Simulation summary

rhombohedral BHfNTi (R3m, no. 160), C replacing N, with 25% carbon by RPBE -> electronic DOS in a window of about ±0.4 eV centered on the Fermi energy 0.274 states/eV per atom
tetragonal NiZr₂ (I4/mcm, no. 140) by PBEsol -> calculated bandgap energy 0.0 eV [experimental value: band gap = 0 eV (a metal, no gap)]
Ta2WRu (P4/mmm), Hf substituting for Ta, 1 in 16 by PET-OMAD-S (machine-learned potential) -> substitution energy -0.1 eV
trigonal Fe₂Ni (P3̄m1, no. 164), (0001) surface, 9.7 Å slab by PBEsol -> average nearest-neighbour interatomic distance 2.357 Å, extent of the slab's atomic coordinates along the surface normal 8.657 Å, shortest interatomic distance d_min 2.294 Å
wurtzite AlP (P6₃mc, no. 186), (112̄0) surface, 17.4 Å slab by LDA (remark: doubtful: it includes the strain energy of another functional's geometry) -> surface energy 1.0 J m⁻²
orthorhombic AsIn₃P₂ (Imm2, no. 44), (010) surface, 6.3 Å slab by LDA -> electron affinity (EA) 4.8 eV
monoclinic MoSSe (Cm, no. 8), 2D sheet, 2-layer by r²SCAN+D3(BJ) -> energy of cleavage 0.5 J m⁻²
monoclinic PtS₂Se₂Sn (Pm, no. 6), 2D sheet, 1 layer thick by PET-OMat-S+D3(BJ) (machine-learned potential) -> enthalpy of formation -0.3 eV per atom
tetragonal AlRu₂Ti (P4/mmm, no. 123), (110) surface, 10.7 Å slab by PBE -> electronic DOS in a window of about ±0.2 eV centered on the Fermi energy 0.672 states/eV per atom
trigonal CsO₈P₂Sb (P3̄, no. 147) by r2SCAN -> a 4.847 Å, lattice parameter c 9.242 Å [experimental value: a = 4.825, c = 9.226 Å (293 K, diffraction)]
orthorhombic Al₃As₂GaSb₂ (Fmm2, no. 42), Ge replacing Ga, 1/4 substitution by PET-OMat-S (machine-learned potential) -> substitution energy 0.8 eV
orthorhombic PtSn₄ (Ccce, no. 68), (001) surface, 12.7 Å slab by LDA -> WF 4.5 eV [experimental value: PtSn4 (orthorhombic PtSn4, Ccce): work function = 4.7 eV (film, (010) face, photoemission secondary electron cut-off)]
Ir3Rh (I4/mmm), (100) surface, 3.8 Å film by PBE (remark: doubtful: it includes the strain energy of another functional's geometry) -> surface energy 2.8 J m⁻²
B2 AlRh (Pm3̄m, no. 221), (110) surface, 12.7 Å slab by PBE -> electronic DOS in a window of about ±0.2 eV centered on the Fermi energy 0.331 states/eV per atom
orthorhombic CaF₄Hg (Cmmm, no. 65) by PBE+D3 -> enthalpy of formation -2.8 eV per atom
Ga3AlO6 (Cm), neutral Ga vacancy (site 2 of 3), 40-atom cell by PBE -> average outward displacement of the defect's nearest neighbors 0.053 Å, greatest distance moved by any host atom 0.170 Å
monoclinic Mo₃S₅Se (Cm, no. 8) by PBE+D3(BJ) -> lowest q = 0 optical phonon frequency ν_opt (minus sign if imaginary) 163.4 1/cm
trigonal BInNP (P3m1, no. 156), (112̄0) surface, 8.4 Å slab by PW91 -> electron affinity (EA) 4.3 eV
ZrCoBi (F-43m), neutral Zr vacancy, 24-atom cell, from the pure elements by r2SCAN -> formation enthalpy 3.4 eV
cubic CdO (Fm3̄m, no. 225), (110) surface, 11.7 Å slab by LAK -> WF 5.0 eV
rhombohedral C₅Si₄Sn (R3m, no. 160), neutral Si-on-Sn antisite defect, 40-atom host supercell, chemical potentials taken from the elemental phases by LDA -> formation enthalpy -3.2 eV
InSb3Te6, neutral Te-on-Sb antisite (site 1 of 3) in a sheet, 20-atom cell, from the pure elements by PBE+D3 (remark: doubtful: it includes the strain energy of another functional's geometry) -> formation enthalpy 0.8 eV
HfTiSi2, (010) film, about 10 Å thick (on the ordered crystal's own axes), with Ta for the outermost Hf by RPBE -> WF 3.9 eV
alpha-GaTe, neutral Te vacancy (site 3 of 3), Ga-rich environment, 36 atoms per supercell by PBE+D3 (remark: doubtful: it includes the strain energy of another functional's geometry) -> formation enthalpy 1.6 eV